Calculated properties

Al6Ge5 in R-3c | r²SCAN+rVV10+SOC | theoretical largest spacing between adjacent energy levels near the Fermi level 0.619 eV | theoretical energy gap between occupied and unoccupied states 0.619 eV
Cd4HgS4Se in P1, Sb substituting for S (site 4 of 4), 1 in 16 | hybrid DFT (HSE06) | theoretical largest spacing between adjacent energy levels near the Fermi level 0.620 eV | theoretical energy gap between occupied and unoccupied states 0.216 eV | maximum local spin moment 0.263 μ_B
c-Zr3N4 | hybrid DFT (HSE06) | theoretical largest spacing between adjacent energy levels near the Fermi level 1.584 eV | theoretical energy gap between occupied and unoccupied states 1.584 eV [experiment: band gap = 1.6 eV (cubic (c-Zr3N4))]
W2InLiO8 in C2/c | hybrid DFT (HSE06) | theoretical largest spacing between adjacent energy levels near the Fermi level 4.731 eV | theoretical energy gap between occupied and unoccupied states 4.731 eV
CdSrCs2Cl6 in Fm-3m, neutral vacancy on the cesium sublattice, 30-atom cell | DD-r²SCANH (remark: doubtful: a hybrid seldom loses a moment, so this one has probably kept a false state from its start) | theoretical largest spacing between adjacent energy levels near the Fermi level 6.832 eV | theoretical energy gap between occupied and unoccupied states 0.000 eV | M_tot per cell 0.000 μ_B | maximum local spin moment 0.025 μ_B
PtGa2In6O8 in Fm-3m, cadmium-on-indium substitution, 1 in 12 | hybrid DFT (HSE06) | theoretical largest spacing between adjacent energy levels near the Fermi level 0.480 eV | M_tot per cell 1 μ_B | maximum local spin moment 0.069 μ_B
Zn3MgO4 in Cmmm, neutral vacancy on the oxygen sublattice (next to 1 Mg and 5 Zn), 32-atom cell | optB86b-vdW (remark: doubtful: the result may owe much to the strain of another method's geometry) | theoretical largest spacing between adjacent energy levels near the Fermi level 1.212 eV | theoretical energy gap between occupied and unoccupied states 1.212 eV [experiment: Zn3MgO4 (alloy, P63mc): band gap = 3.83 eV (film, optical absorption)]
beta-CaB2H8 in P4_2/m | OFR2 | theoretical largest spacing between adjacent energy levels near the Fermi level 5.290 eV | theoretical energy gap between occupied and unoccupied states 5.290 eV
zinc-blende BeS in F-43m, Si substituting for S, 1 in 27 | hybrid DFT (HSE06) | theoretical largest spacing between adjacent energy levels near the Fermi level 1.463 eV | theoretical energy gap between occupied and unoccupied states 0.000 eV | M_tot per cell 2 μ_B | maximum local spin moment 0.432 μ_B [experiment: undoped BeS (F-43m): band gap = 5.5 eV]
Cr2MnS4 in P-1 | HISS | theoretical largest spacing between adjacent energy levels near the Fermi level 2.123 eV | theoretical energy gap between occupied and unoccupied states 2.123 eV | maximum local spin moment 4.384 μ_B [experiment: Cr2MnS4 (Fd-3m): ordered moment = 4.7 μB (powder, for Mn, 4.2 K, neutron diffraction)]
SbVO4 in I41md, neutral Sb vacancy, 24-atom cell | hybrid DFT (HSE06) (remark: doubtful) | theoretical largest spacing between adjacent energy levels near the Fermi level 1.087 eV
Al4Ga4P7As in P1 | N12-SX | theoretical largest spacing between adjacent energy levels near the Fermi level 2.293 eV | theoretical energy gap between occupied and unoccupied states 2.293 eV
BeGePAs in Cc | hybrid DFT (HSE06) | theoretical largest spacing between adjacent energy levels near the Fermi level 1.389 eV | theoretical energy gap between occupied and unoccupied states 1.389 eV
ferroelectric orthorhombic ZrO2 | hybrid DFT (HSE06) | theoretical largest spacing between adjacent energy levels near the Fermi level 5.545 eV | theoretical energy gap between occupied and unoccupied states 5.545 eV [experiment: ZrO2 (phase not stated): band gap = 5.8 eV (gate oxide)]
MgAl2O4 in Cmcm, S substituting for O (next to 4 Al), 2.5% S | DFT (r2SCAN) | theoretical largest spacing between adjacent energy levels near the Fermi level 5.453 eV | theoretical energy gap between occupied and unoccupied states 5.453 eV
rhombohedral perovskite NbKO3, nickel-on-niobium substitution, 25% Ni | hybrid DFT (HSE06) | theoretical largest spacing between adjacent energy levels near the Fermi level 1.009 eV | theoretical energy gap between occupied and unoccupied states 0.000 eV
Zn2MgTe3 in Cmc2_1, neutral zinc antisite on the magnesium site, 24-atom cell | hybrid DFT (HSE06) | theoretical largest spacing between adjacent energy levels near the Fermi level 2.246 eV | theoretical energy gap between occupied and unoccupied states 2.246 eV
LiNaRb2Te2 in P-4m2 | GW (G0W0@r²SCAN) | theoretical largest spacing between adjacent energy levels near the Fermi level 3.727 eV | theoretical energy gap between occupied and unoccupied states 3.727 eV
ZnCdSeTe in Pmm2, indium-on-cadmium substitution, 25% In | rSCAN | theoretical largest spacing between adjacent energy levels near the Fermi level 0.438 eV | theoretical energy gap between occupied and unoccupied states 0.000 eV
BiTl2ScSe4 in P2/m, neutral thallium antisite on the bismuth site, 32-atom cell | hybrid DFT (HSE06) (remark: doubtful) | theoretical largest spacing between adjacent energy levels near the Fermi level 0.217 eV
MgCd5S2Te4 in Cm | GW (G0W0@r²SCAN) | theoretical largest spacing between adjacent energy levels near the Fermi level 1.154 eV | theoretical energy gap between occupied and unoccupied states 1.154 eV
anatase TiO2, selenium-on-oxygen substitution, 1 in 20 | GW (G0W0@r²SCAN) | theoretical largest spacing between adjacent energy levels near the Fermi level 2.600 eV | theoretical energy gap between occupied and unoccupied states 2.600 eV [experiment: undoped TiO2 (anatase, I41/amd): band gap = 3.2 eV]
TlBaAs in P3m1 | HLE16 | theoretical largest spacing between adjacent energy levels near the Fermi level 1.452 eV | theoretical energy gap between occupied and unoccupied states 1.452 eV
SrPdPt2O6 in Cmmm, neutral O vacancy (4-fold site), 30-atom cell | r²SCAN+D3(BJ)-ATM | theoretical largest spacing between adjacent energy levels near the Fermi level 0.291 eV | theoretical energy gap between occupied and unoccupied states 0.291 eV